DFT results

Cd1 Se2 Zn1 (P3m1) by PBE (remark: without LO-TO splitting) => ω_max(Γ) 195 cm⁻¹
NiAs-type nickel(II) telluride (P63/mmc) by SevenNet-l3i5 (machine-learned potential) (remark: without LO-TO splitting) => ω_max(Γ) 228 cm⁻¹
Co1 Pd2 Si6 (Immm) by PET-OMat-S (machine-learned potential) (remark: without LO-TO splitting) => ω_max(Γ) 345 cm⁻¹
Co1 Fe2 Ni1 Pd2 (Amm2) by EAM (force field) (remark: without LO-TO splitting) => ω_max(Γ) 259 cm⁻¹
Co1 Ga5 Y1 (P4/mmm), at 3 GPa by PET-MAD-S 1.6 (machine-learned potential) (remark: without LO-TO splitting) => ω_max(Γ) 266 cm⁻¹
Ag1 Au1 Cd4 Li2 (R3m) by PET-OMAD-S (machine-learned potential) (remark: without LO-TO splitting) => ω_max(Γ) 337 cm⁻¹
w-BN (P63mc), +1.5% biaxial strain in the (10-10) plane, other dimensions held by PBEsol (remark: without LO-TO splitting) => ω_max(Γ) 1095 cm⁻¹ [experimental value: unstrained BN (hexagonal, AA' stacking, P63/mmc): highest zone-centre phonon = 1367 cm⁻¹ (infrared spectroscopy)]
MnCoPt3Ni3 (P-4m2) by PET-OMat-S (machine-learned potential) (remark: without LO-TO splitting) => ω_max(Γ) 238 cm⁻¹
As1 In3 Sb2 (I-4m2), (001) in-plane biaxial strain of +2.25%, no out-of-plane cell relaxation by PET-MAD-S 1.6 (machine-learned potential) (remark: without LO-TO splitting) => ω_max(Γ) 186 cm⁻¹
YSc2Al2N5 (R-3m) by PBEsol (remark: without LO-TO splitting) => ω_max(Γ) 703 cm⁻¹
Al2 Lu1 O6 Y1 (P-3m1) by SevenNet-0 (machine-learned potential) (remark: without LO-TO splitting) => ω_max(Γ) 820 cm⁻¹
Co3 Pd1 Si8 (Cmmm) by SevenNet-0 (machine-learned potential) (remark: without LO-TO splitting) => ω_max(Γ) 375 cm⁻¹
InS (P-6m2), on the lattice of InSe by LDA (remark: without LO-TO splitting) => ω_max(Γ) 267 cm⁻¹ [experimental value: unstrained InS (Pnnm): highest zone-centre phonon = 317.6 cm⁻¹ (single crystal, 300 K, Raman scattering)]
CaCuP (P63/mmc), +1.5% uniaxial strain along [0001] by r2SCAN (remark: without LO-TO splitting) => ω_max(Γ) 301 cm⁻¹
potassium tetrafluoroindate (KInF4) (I4/mcm) by SevenNet-0 (machine-learned potential) (remark: doubtful; without LO-TO splitting) => ω_max(Γ) 436 cm⁻¹
Cu2 In1 O4 Sc1 (P-3m1) by LDA (remark: without LO-TO splitting) => ω_max(Γ) 760 cm⁻¹
hafnium monosilicide (HfSi) (Fm-3m) by PET-OMAD-S (machine-learned potential) (remark: without LO-TO splitting) => ω_max(Γ) 345 cm⁻¹
Al1 La2 O6 Ru1 (R-3) by SevenNet-0 (machine-learned potential) (remark: without LO-TO splitting) => ω_max(Γ) 667 cm⁻¹
Cd2 Se1 Te1 (R3m), (0001) in-plane biaxial strain of +1.5% by PET-OMat-S (machine-learned potential) (remark: without LO-TO splitting) => ω_max(Γ) 161 cm⁻¹
Al1 Cu2 In1 O4 (P-3m1), (0001) in-plane biaxial strain of -2.4%, no out-of-plane cell relaxation by PBE+D3(BJ) (remark: without LO-TO splitting) => ω_max(Γ) 773 cm⁻¹
B2 CoAl (Pm-3m) by PET-OMAD-S (machine-learned potential) (remark: without LO-TO splitting) => ω_max(Γ) 336 cm⁻¹
fluorite-type CoSi2 (Fm-3m), -2.25% biaxial strain in the (111) plane, other dimensions held by GFN1-xTB (tight binding) (remark: without LO-TO splitting) => ω_max(Γ) 381 cm⁻¹
manganese(II) selenide (MnSe) (P63/mmc) by optB88-vdW (remark: not the ground state; doubtful; without LO-TO splitting) => ω_max(Γ) 208 cm⁻¹
Cd1 S2 Zn1 (P3m1), -1.2% [0001] uniaxial strain by PBEsol (remark: without LO-TO splitting) => ω_max(Γ) 329 cm⁻¹